First-principles data

When RaCe2EuO6 in No. 26 is calculated with r2SCAN, the calculated band gap is 0.00 eV. We ran r2SCAN on Sr2Au2Ga3 in C2/m and found that its calculated band gap is 0.00 eV. When Cu4ZnS4 in I-42m is calculated with HSE06, the calculated band gap is 0.00 eV. Measurements on CeVO4 (I41/amd) find a band gap of 1.8 eV (powder, diffuse reflectance). When CeVO4 in I41/amd is calculated with HSE06, the calculated band gap is 2.04 eV. As measured, Se0.5Te0.5 (alloy, P3121) has an optical gap of 0.75 eV (approximate, nominal composition, optical absorption). When TeSe in No. 139 is calculated with HSE06, the calculated band gap is 0.00 eV. We ran r2SCAN on CuAl3 in No. 62 and found that its calculated band gap is 0.00 eV. We ran HSE06 on KBaAmO4 in No. 107 and found that its calculated band gap is 3.10 eV. When Sr3Al2Si4 in No. 12 is calculated with HSE06, the calculated band gap is 0.00 eV. We ran r2SCAN on La11Ni4Sn6 in C2/m and found that its calculated band gap is 0.00 eV. We ran HSE06 on Cs4LaCe3S8 in R-3m and found that its calculated band gap is 2.86 eV. When Sb3Br2F16 in No. 15 is calculated with r2SCAN+rVV10, the calculated band gap is 0.40 eV. We ran r2SCAN on Ba2Cu3GaSn4 in No. 115 and found that its calculated band gap is 0.00 eV.